Within HSE06, ZrCu2Hg (Fm-3m) (on the lattice of ZrCu2Zn) is found to have a frequency of the lowest Γ-point optical mode (negative values denote imaginary frequencies) of 150.2 cm-1. ordered La2Pt2Mg0.5Cd0.5 (C2/m) was studied in WC, where its DOS near EF (about ±0.4 eV) equals 0.715 states/eV per atom. When BaCdS2 (Pnma) is measured, the volume is 26.38 Å³/atom (diffraction). Within PET-OMat-S (machine-learned potential), BaCdS2 (R-3m) is found to have a mean atomic volume of 39.9 A^3/atom. TiCuGa2 (P4/mmm) was studied in r2SCAN, where its DOS near EF (about ±0.2 eV) equals 0.390 states/eV per atom, its Fermi velocity averaged over the Fermi surface equals 5.146 10⁵ m/s, its free-carrier plasma energy averaged over all directions equals 4.713 eV, its ab-plane unscreened plasma frequency equals 4.423 eV, its c-axis Drude plasma frequency equals 5.245 eV and its mean ρ0 × λ over crystal directions equals 14.01 10⁻¹⁶ Ω m².